At the N12-SX level, SrCaAuSb [F-43m] shows an average volume per atom of 28.5 Å3/atom.
At the PET-OMAD-S (machine-learned potential) level, HfZrPb4 [No. 2] shows an average volume per atom of 24.7 Å3/atom.
According to r²SCAN+rVV10, PtCuAl2 [P-6m2] has an average volume per atom of 14.2 Å3/atom.
At the GGA-PBEsol level, AuCuIn2O4 [No. 187] shows an average volume per atom of 14.2 Å3/atom.
According to GGA-PBEsol, MgCd2Zn2Te5 [No. 160] has an average volume per atom of 31.5 Å3/atom.
According to HSE06+D3, InS (indium(II) sulfide) [No. 166] has an average volume per atom of 27.1 Å3/atom. When InS (Pnnm) is measured, the volume is 23.29 Å³/atom (diffraction).
At the HSE06 level, NaLuBi2O6 [No. 146] shows an average volume per atom of 14.7 Å3/atom.
According to r²SCAN, half-Heusler TiIrAs [F-43m] (at 8 GPa) has an average volume per atom of 16.5 Å3/atom.
At the GGA-PBEsol level, Ta4W5 [P-3m1] shows an average volume per atom of 16.4 Å3/atom.
At the SCAN+rVV10 level, SnS2 (stannic sulfide) [No. 140] shows an average volume per atom of 22.4 Å3/atom.
According to r²SCAN, B3P2Sb [No. 115] has an average volume per atom of 13.6 Å3/atom.
According to LDA, rock-salt stannous telluride [No. 225] (biaxial ε∥ = -1%, (111) plane) has an average volume per atom of 30.2 Å3/atom. When unstrained SnTe (Fm-3m) is measured, the volume is 31.45 Å³/atom (diffraction).
According to PET-OMat-S (machine-learned potential), La2NiZnB [P4/mmm] has an average volume per atom of 22.4 Å3/atom.
According to r²SCAN, Ir2MnAl [No. 123] has an average volume per atom of 13.8 Å3/atom.
At the r²SCAN level, Cs2PbBrI3 [No. 71] (biaxial ε∥ = +1.6%, (001) plane) shows an average volume per atom of 53.0 Å3/atom.
At the TM level, CsMgInBr2Cl4 [No. 5] shows an average volume per atom of 33.1 Å3/atom.
According to GGA-PBEsol, Co2N [Pnnm] (+0.8% biaxial strain in the (001) plane) has an average volume per atom of 8.9 Å3/atom. Measurements on unstrained Co2N (Pnnm) find a volume of 9.52 Å³/atom (diffraction).
At the B3PW91 level, CsCuC2 [No. 123] shows an average volume per atom of 29.3 Å3/atom.
At the HSE12s+SOC level, Cu4Ge2SeSTe4 [No. 8] shows an average volume per atom of 24.8 Å3/atom.
According to PBEsol+D3(BJ), CsRbZn2Sb2 [No. 164] has an average volume per atom of 32.0 Å3/atom.
According to rVV10, HfZr4Se10 [P-3m1] has an average volume per atom of 26.0 Å3/atom.
At the r²SCAN+rVV10 level, MoZrSnSe6 [R3] shows an average volume per atom of 24.7 Å3/atom.
At the HSEsol level, W2Cr3Mo [Amm2] shows an average volume per atom of 13.3 Å3/atom.
At the mBEEF level, ScPd2Sb [I4/mmm] (remark: doubtful: it relaxed to a cell whose proportions differ from the given one's by over 8%) shows an average volume per atom of 17.5 Å3/atom.